Calculated properties

Formula	Space group	System	Functional	Remark	Result	experiment
triclinic CuTa2O6 (copper(II) tantalate)	P-1, No. 2	(100) surface, 14.6 Å thick layer	r2SCAN meta-GGA	not the ground state	ionisation energy 6.1 eV	-
tetragonal Ag2Au4Ca	I4/mmm, No. 139	-	DFT-LDA	-	density of states within about 0.4 eV of the Fermi energy 0.334 states/eV per atom	-
YScMn2CSi2	Cm	Cu substituting for Mn (site 1 of 2), 1 in 8	vdW-DF	doubtful: it includes the strain energy of another functional's geometry	substitutional energy 1.0 eV	-
monoclinic ZrBaSiO5	C2/c, No. 15	neutral Ba-on-Zr antisite, 32-atom simulation cell	HSE06 hybrid DFT	-	calculated width of the largest electronic gap close to EF 3.128 eV; calculated E_gap (HOMO-LUMO) 2.195 eV; cell spin magnetic moment 2 μB; largest on-site spin moment 0.693 μB	-
Ba2In2O5	Ima2	P substituting for O (site 2 of 3), 1 in 20	HSE06 hybrid DFT	-	calculated width of the largest electronic gap close to EF 1.470 eV; calculated E_gap (HOMO-LUMO) 1.470 eV; cell spin magnetic moment 1 μB; largest on-site spin moment 0.487 μB	Ba2In2O5 (Ima2): optical gap = 2.94 eV (at an unstated temperature, by diffuse reflectance spectroscopy, on a polycrystal)
trigonal Sn4NbS8Se2	P-3m1, No. 164	substitutional Sb impurity at the Sn site (next to 3 S and 3 Se), 1-in-16 replacement	HSE06+D3(BJ)	-	density of states within about 0.4 eV of the Fermi energy 0.173 states/eV per atom	-
trigonal GaInScN3	P-3m1, No. 164	-	r²SCAN+D3(BJ)-ATM	-	calculated width of the largest electronic gap close to EF 2.038 eV; calculated E_gap (HOMO-LUMO) 2.038 eV	-
orthorhombic AlPtLa	Pnma, No. 62	-	HSE06 hybrid DFT	-	calculated Eg 0.0 eV	-